At the r2SCAN+D3(BJ)-ATM level, rock-salt YbO shows a volume per atom of 13 Å^3/atom. When it is measured, the volume is 14.35 Å³/atom (diffraction).
At the DFT (PBE) level, CoFeN2 (space group #115) shows a wavenumber of the lowest-lying optical phonon at the Brillouin zone centre (negative if imaginary) of 143.5 cm-1.
According to DFT (PBEsol), In4P2AsSb (space group P-4m2) (at 4 GPa) (remark: doubtful: the gap is so narrow that the bands may be crossed or inverted) has a calculated VBM–CBM gap of 0.1 eV.
According to r2SCAN meta-GGA, NbSn3Se8 (space group #65) (external pressure of 1 GPa) (remark: doubtful: the cells may differ in a second way, such as a distortion that only some of them made, so their differences needn't come from the stated change) has a near-Fermi-level density of states (DOS, window half-width ≈ 0.4 eV) of 0.446 states/eV per atom.
According to SevenNet-0 (machine-learned potential), MgGeZnO3 (space group P3m1) (on the lattice of MgCdZnO3) has a wavenumber of the lowest-lying optical phonon at the Brillouin zone centre (negative if imaginary) of -110.8 cm-1.
According to MACE-MPA-0 (machine-learned potential), PbSi5N8 (space group #6) (remark: without LO-TO splitting) has an ω_max(Γ) of 922 cm-1.
At the DFT (PBE) level, α-Ti (+0.5% equibiaxial strain in (0001)) shows an a-axis length of 2.954 angstrom, a cell length c of 4.630 angstrom, a ρ of 4.544 g/cc, an avg. NN distance rNN of 2.875 angstrom, a distance from titanium to the closest atom in its first coordination shell of 2.875 angstrom and a longest center-to-vertex distance in the Ti coordination polyhedron of 2.954 angstrom. Experimentally, unstrained Ti (P63/mmc) has a density of 4.5 g/cm³ (298 K). Experimentally, unstrained Ti (hcp, P63/mmc) has a = 2.95, c = 4.68 Å (298 K).
According to r2SCAN+rVV10, ordered Ga0.5Al0.5P (space group #115) has an isotropic shear modulus μ (Hill approximation) of 54.04 GPa, a Young's modulus (Voigt–Reuss–Hill average) of 135.3 GPa, a single-crystal elastic constant C11 of 173.4 GPa, a single-crystal elastic constant C12 of 33.60 GPa and a single-crystal elastic constant C13 of 66.12 GPa.
At the DFT (PBEsol) level, ordered Hf0.25Zr0.75N (space group #166) (-2.25% strain along the [0001] axis, no transverse cell relaxation) shows a near-Fermi-level density of states (DOS, window half-width ≈ 0.2 eV) of 0.294 states/eV per atom and a uniaxial tensile stress (negative in compression) of -10.47 GPa.
According to DFT (PBE), ordered Na0.75Li0.25Br (space group #215) (remark: without LO-TO splitting) has an ω_max(Γ) of 271 cm-1.
According to PET-MAD-S 1.6 (machine-learned potential), Ti4C3N (space group #221) (+1.6% equibiaxial strain in (001)) has a strain-induced change in total energy of 8.770 meV/atom and an average in-plane stress (σxx + σyy)/2 (tensile > 0) of 8.468 GPa.
At the DFT (PBE) level, Hf5C2N3 (space group #12) shows a near-Fermi-level density of states (DOS, window half-width ≈ 0.2 eV) of 0.227 states/eV per atom.
According to PET-OMAD-S (machine-learned potential), ordered ScSbSe0.5Te2.5 (space group #8) has a bulk modulus B0 of 24 GPa.
According to r2SCAN meta-GGA, Ba2TaTiO6 (space group #123) has a volume per atom of 13 Å^3/atom.
According to DFT-LDA, PbZnSnS4 (space group #160) has a volume per atom of 24 Å^3/atom.
At the PET-OMat-S (machine-learned potential) level, W6Mo (space group #69) (-1% equibiaxial strain in (010)) shows a volume per atom of 16 Å^3/atom.
At the DFT (PBE) level, TiSiC2 (space group R3m) (on the lattice of TaSiC2) shows a calculated minimum direct band gap of 1.314 eV.
At the vdW-DF-C09 level, ordered In0.5Ga0.5As0.5P0.5 (space group #8) shows a volume per atom of 25 Å^3/atom.
According to LAK, thortveitite-type Mg2As2O7 (remark: doubtful) has a hole eff. mass (directional harmonic avg.) of 2.656 m₀.
At the r2SCAN meta-GGA level, Ba2CaMn3O6 (space group #69) shows a magnetization M of 0.0 μ_B/atom.
At the LDA (VWN) level, ordered Sc0.5Ga0.5N (space group #123) shows a calculated VBM–CBM gap of 0.0 eV.
At the revPBE level, La2ScAlO6 (space group #123) (external pressure of 3 GPa) shows a calculated minimum direct band gap of 3.015 eV.
According to DFT (PBE), ordered AlSe0.5S0.5 (space group #160) (external pressure of 4.5 GPa) has an electron effective mass of 0.39 m₀.
At the r2SCAN meta-GGA level, V4CN3 (space group #156) (uniaxial strain ∥ [11-20]: -0.75%) shows a mean ε_trans of 0.267 %.